DFT (PBEsol) run on Nb2Co5Rh in I4/mmm finished: longitudinal speed of sound in a polycrystal = 6.778 km/s, transverse speed of sound in a polycrystal = 3.837 km/s, elastic Debye temperature = 554.1 K
DFT (r2SCAN) run on Sr2ScAg3 in P4/mmm finished: resistivity times mean free path, ρλ (along c) = 19.48 10⁻¹⁶ Ω m²
hybrid DFT (HSE06) run on ordered K0.4Li0.6I in C2/m finished: calculated band gap = 4.91 eV
mBEEF run on CdHf3N4 in Pm-3m finished: density of states within about 0.2 eV of the Fermi level = 0.155 states/eV per atom
PET-OMAD-S (machine-learned potential) run on Cs2Te5 in C2/m (remark: without LO-TO splitting) finished: top optical phonon = 139 cm⁻¹
PET-OMAD-S (machine-learned potential) run on CaHfPt2Al in I-4m2 finished: volume = 20.3 Å³ per atom
vdW-DF3-opt1 run on HfO2 in P42/nmc finished: volume = 10.9 Å³ per atom [observed: HfO2 (P21/c): volume = 11.53 Å³/atom (diffraction)]
DFT (r2SCAN) run on Mg2ScAg in P4mm finished: resistivity at 300 K = 15.5 μΩ cm
DFT (PBEsol) run on Na4KH5 in R-3m finished: elastic Debye temperature = 445.4 K
DFT (r2SCAN) run on Ag2ZnHfTe4 in I-42m (remark: without LO-TO splitting) finished: top optical phonon = 183 cm⁻¹
DFT (PBEsol) run on BaPtZn2Si in I4mm finished: lowest optical phonon at the zone centre (negative if imaginary) = 78.50 cm⁻¹
DFT (r2SCAN) run on In in I4/mmm finished: resistivity at 300 K = 10.7 μΩ cm [observed: resistivity = 8 μΩ cm (tetragonal, In type)]
DFT (PBEsol) run on Cd2YBiO6 in R3 finished: elastic Debye temperature = 378.2 K
DFT (PBEsol) run on MgZn2O3 in P3m1, (0001) in-plane biaxial strain of +3% finished: lowest optical phonon at the zone centre (negative if imaginary) = 81.85 cm⁻¹
PET-OMAD-S (machine-learned potential) run on CaPdCu4 in F-43m finished: lowest optical phonon at the zone centre (negative if imaginary) = 94.44 cm⁻¹
OFR2 run on HfMo3 in P4/mmm finished: density of states within about 0.2 eV of the Fermi level = 0.740 states/eV per atom, mean Fermi velocity = 6.049 10⁵ m/s
hybrid DFT (HSE06) run on CrAu5 in Cmmm, -2.25% biaxial strain in the (001) plane, other dimensions held finished: calculated band gap = 0.00 eV
hybrid DFT (HSE06) run on ZrCuGaAl in Pmmm (remark: doubtful: it includes the strain energy of another functional's geometry) finished: energy of formation = -0.50 eV per atom
MACE-MPA-0 (machine-learned potential) run on Au3SnBiSb in Cmcm (remark: doubtful: the cell and its end members may not have kept one structure) finished: energy of mixing from Au3SnSb2 and Au3SnBi2 in the I4/mmm structure = 5.087 meV/atom
hybrid DFT (HSE06) run on BaPt2Ni in R-3m finished: calculated band gap = 0.00 eV
DFT (PBEsol) run on AgCu2VSe4 in P-42m finished: hole mass (harmonic mean over directions) = 0.572 m_e, shear modulus (Hill average) = 17.58 GPa, Young's modulus (Hill average) = 45.20 GPa, elastic constant C11 = 73.16 GPa, elastic constant C12 = 18.66 GPa
DFT (r2SCAN) run on ordered Sn1.5Ge1.5Pb in R3m finished: volume = 32.1 Å³ per atom
PET-OMat-S (machine-learned potential) run on HfZr2MoN4 in I4/mmm finished: bulk modulus = 255 GPa
r2SCAN+D3(BJ) run on ordered SeIBr0.25Cl0.75 in P1 finished: density = 3.797 g/cm³, mean distance to the nearest neighbour = 2.474 Å, lattice constant a = 8.042 Å, lattice constant b = 8.282 Å, lattice constant c = 8.493 Å, mean distance from Cl to its nearest neighbour = 2.392 Å
DFT (r2SCAN) run on Ni3Ge in P6_3/mmc, uniaxially strained by -1.2% along [1-100] (remark: without LO-TO splitting) finished: top optical phonon = 302 cm⁻¹
hybrid DFT (HSE06) run on ordered CdMnSe0.5Te1.5 in P3m1, in the unit cell of Cd2Zn2SeTe3 finished: calculated band gap = 1.47 eV
DFT (PBEsol) run on Hf2CoPtGe2 in P3m1 finished: energy of formation = -0.79 eV per atom
rVV10 run on BiSbTe5 in Cm finished: bulk modulus = 18 GPa
hybrid DFT (HSE06) run on SrFe2O6 in P-31m (remark: not the ground state) finished: energy of formation = -1.41 eV per atom
DFT-LDA run on LaY3Ni4 in Cm (remark: doubtful: it includes the strain energy of another functional's geometry) finished: energy of formation = -0.33 eV per atom
hybrid DFT (HSE06) run on Cs2MoOF5 in I4mm finished: density = 3.909 g/cm³, mean distance to the nearest neighbour = 2.182 Å
r2SCAN+D3(BJ) run on 2H-tungsten disulfide, (0001) in-plane biaxial strain of -1% finished: lowest optical phonon at the zone centre (negative if imaginary) = 26.38 cm⁻¹, mean lattice thermal conductivity at 300 K = 147.6 W/(m K), lattice thermal conductivity across the c axis at 300 K = 219.7 W/(m K), lattice thermal conductivity along the c axis at 300 K = 3.542 W/(m K), mean lattice thermal conductivity at 300 K with a single isotope of each element = 208.5 W/(m K) [observed: unstrained WS2 (P63/mmc): thermal conductivity = 53 W/(m K) (bilayer), thermal conductivity = 124 W/(m K) (in the basal plane, 295 K), thermal conductivity = 2.9 W/(m K) (along c, 295 K, frequency-domain thermoreflectance)]